DFT results

formula  space group  system  measured  theory  remark  net spin moment [μ_B/atom]
YCo₄Ni  Cmmm  -  -  DFT-PBE  -  1.0
tetrataenite (FeNi)  -  (110) facet, 5.2 Å film  -  DFT-PBEsol  -  1.7
VAu₄  I4/m  (110) facet, 9.2 Å film  -  DFT-PBEsol  -  0.5
IrCo₄  C2/m  -  -  DFT-PBE  -  1.4
CoF2  P42/mnm  (100) surface, 4.6 Å film  -  DFT-PBEsol  -  1.0
CoCl₂  P3̄m1  -  -  revPBE  -  1.0
LiFe₆SiGe₃  R3m  -  -  DFT-PBEsol  -  0.8
PdNi₃  Pmmm  (110) facet, 8.3 Å film  -  DFT-PBEsol  -  0.6
GdAlO₃  C2/m  -  -  DFT-PBEsol  -  1.4
CoCu  P-3m1  (10-10) surface, 4.3 Å film  -  DFT (LDA)  -  0.9
L12 Fe3Ga  Pm-3m  (111) surface, 8.3 Å film  -  DFT-PBEsol  -  1.7
La  -  film, in (0001) orientation,, about 9 Å thick, with Sm for the outermost La  -  DFT-PBE  -  4.5
WFe₂Al  Fm3̄m  -  -  vdW-DF  not the ground state  0.2
Fe₄B₃  C2/c  -  -  DFT (r2SCAN)  -  1.2
D03 Fe₃Co  Fm3̄m  (110) facet, 8.0 Å film  -  r2SCAN+rVV10  -  2.5
L11 NiCu  R-3m  (10-10) surface, 5.0 Å film  -  PW91  -  0.2
TiAl  -  (110) film, about 10 Å thick ({100} on the underlying cubic axes), with Co for the outermost Al  -  DFT-PBE  -  0.3
MnS  Fm3̄m  (001) facet, 14.9 Å film  -  DFT (LDA)  not the ground state  1.9
CrCo₂Si  Fm3̄m  (110) facet, 3.9 Å film  -  optB88-vdW  -  0.6
RuAg₂  Fm3̄m  (111) facet, 14.4 Å film  -  DFT-PBEsol  -  0.7
SrFe₂O₃  Cmmm  (100) facet, 3.8 Å film  -  DFT-PBEsol  -  1.3
Ca₂Ir₂SO₅  Cm  -  -  DFT-PBE  -  0.2
MnFe₂CoNi₂  P2/m  (001) facet, 6.1 Å film  -  DFT (LDA)  -  2.0
ScVTe₁₀  Amm2  2D slab, 2 layers  -  DFT (LDA)  doubtful  0.1
NaCrSe₂  R3̄m  -  saturation moment per atom = 0.75 μB (single crystal, in a saturating field, 2 K, SQUID magnetometry)  hybrid DFT (HSE06)  -  0.8
YMnAl  -  film, in (100) orientation,, about 10 Å thick (on the ordered crystal's own axes), with As for the outermost Al  -  DFT-PBEsol  doubtful  0.1
CoPd  R3̄m  -  CoPd (phase not stated): saturation moment per atom = 1.16 μB  WC  -  1.1
CoAl  R3̄m  (101̄1) facet, 9.3 Å film  -  DFT-PBE  -  0.6
CrFeBr₆  R3  -  -  DFT (LDA)  not the ground state  1.0
Ti₃Cr₂N₅  C2/m  (100) facet, 17.0 Å film  -  DFT-PBEsol  -  0.3
MnZn  Pm3̄m  (110) facet, 4.2 Å film  -  DFT-PBEsol  -  1.6
alpha-Fe  -  (110) facet, 9.9 Å film  -  DFT (LDA)  -  2.3